revPBE predicts that a two-dimensional (2D) nanosheet of MoTe2 has a theoretical minimum direct band gap of 0.972 eV.

r2SCAN predicts that ordered Ga0.75Al0.25P [R3m, rhombohedral] has a theoretical minimum direct band gap of 2.188 eV.

MS2 gives a two-dimensional (2D) nanosheet of Cd2PCl (+2.4% uniaxial strain in its plane, at right angles to a shortest lattice vector, other dimensions held) a theoretical minimum direct band gap of 0.209 eV.

PBEsol gives InAl2F9 [P4/mmm] a theoretical minimum direct band gap of 5.128 eV.

r2SCAN+D3(BJ) predicts that ZrSn2S6 [C2/m, monoclinic] (-2.25% biaxial strain in the (001) plane, other dimensions held) has a theoretical minimum direct band gap of 1.581 eV.

PBE gives BaNCSCl [P2_1/m, monoclinic] (+3% uniaxial strain along [010]) a theoretical minimum direct band gap of 4.298 eV.

WC gives Y2ZnO4 [R3m, rhombohedral] a theoretical minimum direct band gap of 2.197 eV.

B3PW91 predicts that AlN (+2% uniaxial strain along [11-20]) has a theoretical minimum direct band gap of 5.894 eV. In experiments on unstrained AlN (wurtzite, P63mc), the band gap is 6.2 eV (300 K, direct).

HSE06@PBE gives Cs2PbCdCl6 [P4/mmm, tetragonal] (+1% biaxial strain in the (001) plane) a theoretical minimum direct band gap of 3.122 eV.

HSE06@PBE predicts that KLiSnN2 [P-4m2, tetragonal] (+0.5% biaxial strain in the (100) plane) has a theoretical minimum direct band gap of 1.666 eV.

GW (G0W0@PBE) predicts that YAl3O6 [R3, rhombohedral] has a theoretical minimum direct band gap of 7.490 eV.

PBEsol gives CdZn4S4Se [R3m] (+0.75% biaxial strain in the (0001) plane) a theoretical minimum direct band gap of 1.361 eV.

HSE06 predicts that Al4O5 [Cmcm, orthorhombic] has a theoretical minimum direct band gap of 1.906 eV.

PBEsol predicts that ordered ZnS0.6Se0.2Te0.2 [Imm2, orthorhombic] has a theoretical minimum direct band gap of 1.121 eV.

HSE06@PBE gives β-quartz GeO2 [P6222] (at 9 GPa) a theoretical minimum direct band gap of 5.258 eV. In experiments on GeO2 (rutile, P42/mnm) at ambient pressure, the band gap is 4.6 eV (single crystal, spectroscopic ellipsometry).

HSE06@PBE predicts that Cd4HgZnS6 [Cm, monoclinic] has a theoretical minimum direct band gap of 1.672 eV.

HSE06 gives ordered MgS0.25Se0.25Te0.5 [P3m1, trigonal] a theoretical minimum direct band gap of 2.607 eV.

mBJ predicts that rutile SnO2 [P42/mnm] (at 4.5 GPa) has a theoretical minimum direct band gap of 2.547 eV. Experimentally, SnO2 (rutile, P42/mnm) at ambient pressure has a band gap of 3.5 eV.

B3LYP gives K4PtNiH4 [P4/mmm, tetragonal] (-3% uniaxial strain along [110], other dimensions held) a theoretical minimum direct band gap of 1.478 eV.

PBE gives ordered GeS0.25Se0.75 [Pm, monoclinic] (at 2 GPa) a theoretical minimum direct band gap of 0.860 eV.

r2SCAN0 gives Al3P2As [P3m1] a theoretical minimum direct band gap of 4.229 eV.

r2SCANh gives Na2KScF6 [Fm-3m, cubic] a theoretical minimum direct band gap of 6.992 eV.

LDA gives Ag2H2OSe [Pm, monoclinic] (+3% shear strain between [010] and [100]) (remark: doubtful: the gap is so narrow that the bands may be crossed or inverted) a theoretical minimum direct band gap of 0.125 eV.

HSE06 predicts that Ca3SiSe [Imma, orthorhombic] has a theoretical minimum direct band gap of 0.921 eV.

HSE06@PBE predicts that 1T-HfS2 [P-3m1, trigonal] (-1% uniaxial strain along [11-20]) has a theoretical minimum direct band gap of 2.780 eV.

HSE06@PBE predicts that AgHgPS3 [Cc, monoclinic] has a theoretical minimum direct band gap of 2.245 eV.

HSE06 predicts that rock-salt ScN (+3% uniaxial strain along [001]) (remark: doubtful: the step to a band edge, which was taken from another method's bands, may not hold here) has a theoretical minimum direct band gap of 1.997 eV. As measured, unstrained ScN (rock-salt, Fm-3m) has a smallest direct gap of 2.1 eV.

PBE predicts that NaCu2Br3 [Cmcm] has a theoretical minimum direct band gap of 1.461 eV.

PBEsol gives Rb2SnBr4Cl2 [I4/mmm, tetragonal] a theoretical minimum direct band gap of 1.344 eV.

HSE06 predicts that ordered Ga0.75Al0.25As [Pm, monoclinic] has a theoretical minimum direct band gap of 1.241 eV. Experiment gives Ga0.75Al0.25As (alloy, F-43m) a band gap of 1.81 eV (film, 300 K, direct, reflectivity).

HSE06@PBE predicts that YAlO3 [R-3c, rhombohedral] has a theoretical minimum direct band gap of 7.075 eV.

HSE06@PBE predicts that Ba3MgSn4O12 [Pmm2, orthorhombic] has a theoretical minimum direct band gap of 2.776 eV.